C12, by material and method

BaB2O4 (R3c). Calculations give 68.9 GPa with r²SCAN. Experiment gives 60.3 GPa (β, single crystal, 298 K).

L12 Ni3Ge (Pm-3m). Calculations give 191.1 GPa with LDA, 146.7 GPa with PBE, 169.2 GPa with PBEsol, 168.7 GPa with HSE06, 166.9 GPa with r²SCAN, 141.7 GPa with rVV10, 160.9 GPa with PET-OMAD-S (machine-learned potential) and 172.7 GPa with r2SCAN+rVV10. In the lab it is 143 GPa (L12).

cubic perovskite EuTiO3. Calculations give 105 GPa with rev-vdW-DF2, 107 GPa with PBEsol, 115 GPa with LDA, 97 GPa with revPBE, 112 GPa with r2SCAN+D3, 115 GPa with PBE0, 111 GPa with r²SCAN and 114 GPa with HSE06. In the lab it is 107.1 GPa (at 288 K, by resonant ultrasound spectroscopy, on a single crystal).

ErVO4 (I41/amd). Calculations give 51.4 GPa with PBE0, 51.1 GPa with HSE06, 48.2 GPa with PBE, 63.1 GPa with LDA, 55.3 GPa with r2SCANh, 60.4 GPa with LAK, 54.9 GPa with r²SCAN and 52.9 GPa with rev-vdW-DF2. In the lab it is 53 GPa (Brillouin scattering).

InPS4 (I-4). Calculations give 7.51 GPa with PET-OMat-S+D3(BJ) (machine-learned potential), 10.09 GPa with LDA, 4.64 GPa with PET-OMAD-S (machine-learned potential), 22.7 GPa with PET-OMAD-S+D3(BJ) (machine-learned potential), 5.1 GPa with r²SCAN, 4.86 GPa with PBEsol and 2.18 GPa with PBE. In the lab it is 9.02 GPa (Brillouin scattering).

karelianite (V2O3). Calculations give 164 GPa with LDA, 135 GPa with optB88-vdW, 156 GPa with HSE06, 157 GPa with PBE0, 163 GPa with PBEsol, 116 GPa with r²SCAN, 127 GPa with r2SCAN+rVV10 and 130 GPa with PBE. Experiment gives 71 GPa (trigonal, single crystal, 293 K, ultrasonic) and 71.5 GPa (high-temperature metallic phase, 298 K).

Cu2MnAl Heusler alloy (Fm-3m). Calculations give 121 GPa with r²SCAN. Experiment gives 97.3 GPa (bcc, 298 K) and 96.8 GPa (300 K, sound velocities).

CeB6 (Pm-3m). Calculations give 13.4 GPa with PBE, 16.8 GPa with PBEsol, 19.6 GPa with LDA, 11.8 GPa with revPBE, 14.1 GPa with BEEF-vdW, 10.4 GPa with revPBE+D3, 13.8 GPa with BLYP and 13.94 GPa with r²SCAN. In the lab it is 16 GPa (experiment of Lüthi et al. 1984).